Calculated properties

According to DFT-LDA, rhombohedral RbCa₂BO₃Br₂ (space group R32, rhombohedral) (remark: without LO-TO splitting) has a highest optical phonon frequency at Γ of 1242 cm⁻¹.
At the HSE06+D3 level, HBr phase III (space group Cmc2₁, orthorhombic) (under 0.5 GPa pressure) shows a frequency of the lowest Γ-point optical mode (negative values denote imaginary frequencies) of 42.62 cm⁻¹.
According to HSE, trigonal TiV₂SiC₄ (space group P3m1, trigonal) has a formation energy of -0.07 eV atom⁻¹.
At the GGA-PBEsol level, rhombohedral V₂S₃ (space group R3̄c, rhombohedral) shows a volume of 15.0 A^3/atom.
At the r2SCAN+SOC level, V6WSn (space group Pm-3) shows a formation energy of -0.05 eV atom⁻¹.
At the r2SCAN+D3(BJ) level, trigonal Hf₂ZrSeTe₅ (space group P3m1, trigonal) (under 2 GPa pressure) shows a volume of 28.0 A^3/atom.
At the GGA-PBEsol level, monoclinic In₂GaPAs₂ (space group Cm, monoclinic) shows a highest Gamma-point phonon wavenumber of the calculated cell of 319.9 cm⁻¹.
At the HSE level, rhombohedral HgSiF₆ (space group R3̄, rhombohedral) (in the HgGeF₆ lattice) shows a calculated energy gap of 5.28 eV.
Measurements on GaAl2N3 (alloy, P63mc) find a band gap of 4.87 eV (film, optical transmittance and reflectance). At the DD-RSH-CAM level, tetragonal GaAl₂N₃ (space group P4/nmm, tetragonal) (+2.4% equibiaxial strain in (110)) shows a calculated energy gap of 3.79 eV.
At the GGA-PBEsol level, SnSi4C5 (space group Imm2) shows a volume of 11.3 A^3/atom.
At the PET-OMAD-S+D3(BJ) (machine-learned potential) level, KAlS2 (space group I-42d) shows a polycrystalline shear modulus in the Voigt-Reuss-Hill approximation of 14.22 GPa, a polycrystalline Young's modulus (Hill) of 37.79 GPa, a stiffness matrix element C11 of 91.75 GPa, a stiffness matrix element C12 of 33.05 GPa, a stiffness matrix element C13 of 24.49 GPa and a stiffness matrix element C33 of 32.91 GPa.
At the GGA-PBEsol level, orthorhombic Nb₅Sn (space group Cmmm, orthorhombic) shows a N(E) within ~0.2 eV of E_F of 0.869 states/eV per atom, a polycrystalline shear modulus in the Voigt-Reuss-Hill approximation of 53.80 GPa, a polycrystalline Young's modulus (Hill) of 146.4 GPa, a Drude ħω_p (rms average over x, y and z) of 4.036 eV, a direction-averaged resistivity scaling figure of merit (ρ_0λ) of 11.78 10⁻¹⁶ Ω m² and a polycrystalline Poisson's ratio ν (Hill average) of 0.360.
When AgAlSe2 (I-42d) is measured, the volume is 23.83 Å³/atom (diffraction). According to r²SCAN, tetragonal AgAlSe₂ (space group P4₂/m, tetragonal) has a volume of 30.0 A^3/atom.
According to GGA-PBEsol, MoCoSi (space group P-62m) (on the lattice of TiCoSi) (remark: doubtful) has a phonon-induced electrical resistivity parallel to the basal plane at room temperature of 129.3 μΩ-cm, a phonon-induced electrical resistivity in the c direction at room temperature of 184.5 μΩ-cm, a λ_e-ph of 0.436 and an electronic mean free path at room temperature of 1.546 nm.
According to GGA-PBEsol, cubic Ni₄Sn₅Ge₃ (space group P4̄3m, cubic) (+1.6% axial strain in the [001] direction) (remark: doubtful) has a N(E) within ~0.4 eV of E_F of 0.383 states/eV per atom.
At the PBEsol+D3(BJ) level, orthorhombic NaLi₂Se₂S₇ (space group Imm2, orthorhombic) (remark: doubtful: it includes the strain energy of another functional's geometry) shows an E_mix (ref. NaLi₂Se₉ and NaLi₂S₉, both Imm2) of 7.822 meV per atom.
At the HSE06+D3(BJ) level, orthorhombic Tl₂O₂ClI (space group Pmm2, orthorhombic) shows a volume of 22.6 A^3/atom.
At the r²SCAN level, Fe2Ge (space group P63/mmc) (remark: doubtful; without LO-TO splitting) shows a highest optical phonon frequency at Γ of 273 cm⁻¹.
According to HISS, rhombohedral Ga₅N₃As₂ (space group R3m, rhombohedral) has a volume of 15.1 A^3/atom.
In experiments on CuInS2 (I-42d), the band gap is 1.55 eV (chalcopyrite, direct). At the Hartree-Fock level, chalcopyrite CuInS₂ (space group I4̄2d, tetragonal) shows a calculated energy gap of 8.03 eV.
At the PBEsol+D3 level, monoclinic MgHgZnCdTe₄ (space group Cm, monoclinic) (-1% equibiaxial strain in (010)) shows a volume of 31.9 A^3/atom.
According to GGA-PBEsol, omega-Fe (remark: doubtful) has a frequency of the lowest Γ-point optical mode (negative values denote imaginary frequencies) of 138.7 cm⁻¹.
According to r²SCAN, cubic Ta₃Mo₅ (space group Im3̄m, cubic) has a crystal density of 12.96 g/cm³, a ⟨d_NN⟩ of 2.771 Å, a lattice parameter a of 6.400 Å and a Ta-site bond length averaged over the 8 nearest neighbours of 2.771 Å.
According to GGA-PBEsol, trigonal HfMn₂O₆ (space group P3̄1m, trigonal) (remark: not the ground state) has a volume of 10.1 A^3/atom.
According to r²SCAN, tetragonal CaLu₂AlO (space group P4/mmm, tetragonal) has a formation energy of -1.39 eV atom⁻¹.
According to GGA-PBEsol, Al5P4Sb (space group I-4m2) has a formation energy of -0.45 eV atom⁻¹.
According to DFT-LDA, cubic Rb₂AgInCl₆ (space group Fm3̄m, cubic) (in the Rb₂AgGaCl₆ lattice) has an optical birefringence (extraordinary minus ordinary) of 0.000.
According to PET-OMat-S (machine-learned potential), tetragonal CaMgLaAg (space group P4mm, tetragonal) (remark: without LO-TO splitting) has a highest optical phonon frequency at Γ of 188 cm⁻¹.
At the HISS level, tetragonal Zr₂NbC₃ (space group I4/mmm, tetragonal) shows a calculated energy gap of 0.00 eV.
At the GGA-PBEsol level, tetragonal LiScPd₂ (space group P4/mmm, tetragonal) shows a calculated energy gap of 0.00 eV.
According to r2SCAN+SOC, cubic Ni₄AlGe₃ (space group Im3̄m, cubic) has a N(E) within ~0.2 eV of E_F of 0.378 states/eV per atom.
According to BLYP, cubic Mg₂NiAg (space group Fm3̄m, cubic) has a formation energy of -0.23 eV atom⁻¹.